- Co2NiSi2 (R3m, #160): PET-OMat-S (machine-learned potential) elastic constant C44 66.48 GPa, Poisson's ratio (Hill average) 0.341, longitudinal speed of sound in a polycrystal 6.374 km/s, transverse speed of sound in a polycrystal 3.131 km/s, elastic Debye temperature 472.1 K
- CuAlS2 (Fdd2, #43): DFT (PBEsol) volume 18.1 Å³/atom; vs measured: CuAlS2 (I-42d): volume = 18.38 Å³/atom (diffraction)
- CsAgZnSe2 (Cmme, #67): MACE-MPA-0 (machine-learned potential) bulk modulus 17 GPa
- Mn5Ru (P-62m, #189): DFT (PBEsol) density of states within about 0.2 eV of the Fermi level 1.232 states/eV per atom
- TiIrCoPt (F-43m, #216): r2SCAN meta-GGA density of states within about 0.2 eV of the Fermi level 0.881 states/eV per atom, mean Fermi velocity 2.776 10⁵ m/s, spin polarisation near the Fermi level -57.47 %, largest spin moment on one atom 1.879 μB
- chalcopyrite CdSnAs2, +1.5% equibiaxial strain in (001): HSE06 hybrid DFT energy relative to the unstrained cell 2.883 meV/atom, mean in-plane stress, positive in tension 1.091 GPa
- BaHfSb2O8 (C2/m, #12), +1.5% equibiaxial strain in (001): MACE-MPA-0+D3(BJ) (machine-learned potential) energy relative to the unstrained cell 2.283 meV/atom, mean in-plane stress, positive in tension 1.374 GPa
- ordered PtGeTe0.5Se0.5 (P2_1, #4), -2% uniaxial strain parallel to [010]: evGW0@r2SCAN theoretical smallest direct gap 1.509 eV
- ordered PbCd0.5Zn0.5Se2 (Pm, #6), under 1 GPa pressure: HSE06 hybrid DFT theoretical band gap 1.73 eV
- Mn5C3 (I4/mcm): DFT (PBEsol) energy of formation -0.01 eV/atom
- Ga3AlBN5 (R3m, #160): PET-OMat-S (machine-learned potential) (remark: without LO-TO splitting) top optical phonon 1078 cm-1
- ZrTaV4 (I2_12_12_1, #24): r2SCAN meta-GGA volume 15.7 Å³/atom